First-principles data

formula, symmetry, case, theory, remark, result, experiment
CaV2F8, I4/mmm, -, PBE+U, -, maximum spin magnetic moment on a single atom 1.930 μ_B, -
VGe2As, -, "sheet, -1% biaxial strain in its plane", DFT-PBE, -, average DOS within approximately ±0.2 eV of the Fermi level 0.420 states/eV per atom; energy relative to the unstrained structure 1.152 meV atom⁻¹; mean in-plane stress (σxx + σyy)/2 (negative in compression) -0.553 N/m, -
ordered Mg0.5Cd0.25Zn0.25O, C2/m, +1% biaxial strain in the (100) plane, DFT-PBEsol, -, average volume per atom 10.6 A^3/atom, -
ordered AlSe0.5S0.5, P3m1, -, PBE+D3(BJ), -, crystal density 2.992 g/cm^3; average nearest-neighbor distance 2.382 Å; a 3.637 Å; cell length c 31.97 Å; mean distance between the aluminum site and the 4 closest atoms 2.428 Å, -
HfSi3C2Ge2, P3m1, at 16 GPa, DFT-PBE, -, average volume per atom 13.6 A^3/atom, -
CoNi2WO6, R3, at 4 GPa, DFT-PBE, -, average volume per atom 10.2 A^3/atom, -
InGa3Al2N6, Cm, +2% biaxial strain in the (001) plane, DFT-r2SCAN, -, effective mass of electrons 0.20 m_0, -
cubic strontium titanium trioxide, -, -1.5% biaxial strain in the (111) plane, DFT-HSE06, -, computed bandgap 3.32 eV, "unstrained SrTiO3 (cubic perovskite, Pm-3m): band gap = 3.3 eV (indirect, approximate)"
ordered In0.5Ga0.5Se, P3m1, -, DFT (LDA), doubtful: it includes the strain energy of another functional's geometry, formation energy -0.51 eV per atom, -
ordered MoSe0.75Te1.25, Pm, -, DFT (LDA), -, mh* (harmonic average over directions) 1.212 m_0, -
ordered Ge0.25Si0.75O2, C2, +0.8% biaxial strain in the (001) plane, MACE-MPA-0 (machine-learned potential), -, energy relative to the unstrained structure 0.355 meV atom⁻¹; ⟨σ∥⟩ (tension positive) 0.452 GPa, -
CuInSn, P3m1, -, PET-OMat-S (machine-learned potential), -, average volume per atom 21.9 A^3/atom, -
Ca3La3Sn2, Pmmm, "-4.5% biaxial strain in the (001) plane, other dimensions held", PET-MAD-S 1.6 (machine-learned potential), -, energy relative to the unstrained structure 41.28 meV atom⁻¹; ⟨σ∥⟩ (tension positive) -5.141 GPa, -
Cr3MoN2, Imm2, -, MACE-MPA-0 (machine-learned potential), -, "GH 81.68 GPa; isotropic Young's modulus in the Voigt–Reuss–Hill (VRH) scheme 215.6 GPa; Poisson's ratio (Voigt–Reuss–Hill average) 0.320; speed of sound (longitudinal, polycrystalline) 6.400 km/s; shear sound speed (polycrystalline) 3.294 km/s; Debye temperature from elastic constants 504.9 K", -
SrBaHf2O6, P4/mmm, -, DFT-HSE06, -, computed lowest direct band-gap energy E_dir 5.453 eV, -
lanthanum yttriate, P3m1, -, vdW-DF-cx, -, average volume per atom 14.8 A^3/atom, -
WSSe, P-3m1, +2% uniaxial strain along [11-20], DFT (LDA), -, mh* (harmonic average over directions) 0.715 m_0, -
Ti3VO8, C2/m, -, WC, -, maximum spin magnetic moment on a single atom 0.823 μ_B, -
rock salt burnt lime, -, at 9 GPa, DFT-r2SCAN, -, a 4.704 Å; crystal density 3.579 g/cm^3; average nearest-neighbor distance 2.352 Å; shortest O nearest-neighbour distance 2.352 Å; largest O–ligand distance in the first coordination shell 2.352 Å; (V − V0)/V0 -6.435 %, "CaO (Fm-3m) at ambient pressure: density = 3.4 g/cm³ (298 K); CaO (NaCl type, Fm-3m) at ambient pressure: a = 4.81 Å (273 K, regression of lattice parameter data, value at 0 C)"
Ge2SiC3, P3m1, -, DFT (LDA), -, formation energy 0.28 eV per atom, -
BNT, P4mm, -, GLLB-SC, -, mh* (harmonic average over directions) 0.596 m_0, -
ordered SnZr0.5Ti0.5O3, P4/mmm, -, SevenNet-l3i5 (machine-learned potential), -, formation energy -2.21 eV per atom, -
SnSTe, -, 2D sheet, r2SCAN+D3(BJ)-ATM, -, average DOS within approximately ±0.2 eV of the Fermi level 0.275 states/eV per atom; average two-dimensional elastic modulus E2D 32.84 N/m, -
K2Zn3P2Br2, Ima2, -, RPBE, doubtful: it includes the strain energy of another functional's geometry, formation energy -0.83 eV per atom, -
TiSi3Ge4, P-43m, -, GFN1-xTB (tight binding), -, softest optical mode frequency at q = 0 (negative if unstable) 66.25 cm⁻¹, -
B1 cadmium(II) selenide, -, -, PET-MAD-S 1.6 (machine-learned potential), -, average volume per atom 22.9 A^3/atom, CdSe (P63mc): volume = 28.05 Å³/atom (diffraction)
CaMgTe2Se8, I-4, -, DFT-PBEsol, -, average DOS within approximately ±0.4 eV of the Fermi level 0.471 states/eV per atom, -
Mg2Cd2I5Cl3, -, "sheet, +4% biaxial strain in its plane", DFT (LDA), -, VBM depth below vacuum 6.44 eV, -
PdNi3GeSi, P3m1, -, PET-OMat-S (machine-learned potential), -, softest optical mode frequency at q = 0 (negative if unstable) 91.41 cm⁻¹, -
HfSnSe4, -, sheet, WC, -, work function φ 5.92 eV, -
ferroelectric lithium metaniobate, -, at 3 GPa, DFT-PBEsol, -, softest optical mode frequency at q = 0 (negative if unstable) 154.1 cm⁻¹, -
Sc2Ga2Al3N7, Cm, -3.6% biaxial strain in the (001) plane, DFT-HSE06, -, computed bandgap 3.26 eV, -